Computed values

HSE gives cubic titanium disulfide (space group Fd-3m) a calculated Eg^dir of 0.225 eV.
HSE gives cesium manganese iodide (space group P6_3/mmc) (remark: doubtful: the k-points may have missed a band edge, or a crossing of bands) a calculated energy band gap of 3.95 eV.
mBJ gives ordered Ge1.5Si1.5N4 (space group R3) (remark: doubtful) a hole effective mass mh* harmonically averaged over directions of 1.753 m₀.
revPBE predicts that dhcp aluminum (+3% biaxial strain in the (0001) plane) has a N(E) within ~0.2 eV of EF of 0.425 states/eV per atom and an average band velocity magnitude at EF of 12.68 10⁵ m/s.
LDA predicts that rock-salt YAs (space group Fm-3m) (remark: without LO-TO splitting) has a highest Γ-point phonon frequency of 196 cm⁻¹.
r²SCAN gives ordered InP0.5As0.5 (space group P2_13) (remark: doubtful: it includes the strain energy of another functional's geometry) a formation energy of -0.24 eV atom⁻¹.
HSE06@PBE predicts that the strontium gallium niobium oxide Sr2GaNbO6 (space group P4/mmm) has a calculated Eg^dir of 3.456 eV. When Sr2GaNbO6 (I4/m) is measured, the band gap is 3.8 eV (powder, diffuse reflectance).
PET-OMat-S (machine-learned potential) gives Co6ZrNiGe5 (space group P-6m2) an elastic stiffness c44 of 66.23 GPa.
SevenNet-l3i5 (machine-learned potential) gives AsBr5Mg4 (space group P-62m) a bulk elastic modulus of 31 GPa.
r²SCAN predicts that LaYAl2O6 (space group I-42m) has an average volume per atom of 10.5 Å3/atom.
GGA-PBEsol predicts that PbZrO3 (space group Amm2) has a calculated Eg^dir of 2.851 eV.
GGA-PBEsol predicts that AlB2-type ScB2 (space group P6/mmm) has a N(E) within ~0.2 eV of EF of 0.307 states/eV per atom and an average band velocity magnitude at EF of 6.061 10⁵ m/s.
LDA gives B1 lead telluride a calculated energy band gap of 0.56 eV. When it is measured, the band gap is 0.3 eV (approximate).
PET-OMAD-S (machine-learned potential) gives HgSnNAs (space group R3m) (remark: without LO-TO splitting) a highest Γ-point phonon frequency of 378 cm⁻¹.
GGA-PBE gives a 2D slab of SeTeZr a formation energy of -1.02 eV atom⁻¹.
GGA-PBE predicts that the Ni-Zn-Al compound Ni3Zn2Al (space group P4/mmm) has an a-axis lattice constant of 2.781 Å, a unit-cell edge length c of 9.404 Å, a crystallographic density Dx of 7.619 g/cm3, an average nearest-neighbour interatomic distance of 2.499 Å, a shortest Al–neighbor distance in the first coordination shell of 2.475 Å and a d_max from Al to its first coordination shell of 2.781 Å.